formula	symmetry	system	functional	result	experimental value
cubic aluminum nitride	No. 225	(111) in-plane biaxial strain of +0.8%	HSE06	theoretical direct gap Eg,dir 7.047 eV	AlN (F-43m): smallest direct gap = 5.93 eV (film, spectroscopic ellipsometry)
trigonal ordered ZnS₀.₅Se₀.₅	No. 156	+0.5% strain applied along the [0001] axis	MACE-MPA-0 (machine-learned potential)	atomic volume 22.0 Å³/atom	-
cubic BiInK₂I₆	No. 225	-	PET-OMAD-S (machine-learned potential)	formation energy -0.93 eV per atom	-
tetragonal SnCuBaO₄	No. 107	at p = 5 GPa	PBEsol	cell length a 3.783 Å; cell parameter along the c axis 12.80 Å; calculated density 6.954 g cm⁻³; average nearest-neighbour interatomic distance 2.086 Å; shortest center-to-vertex distance in the O coordination polyhedron 1.892 Å; maximum first-shell bond length around oxygen 2.120 Å	-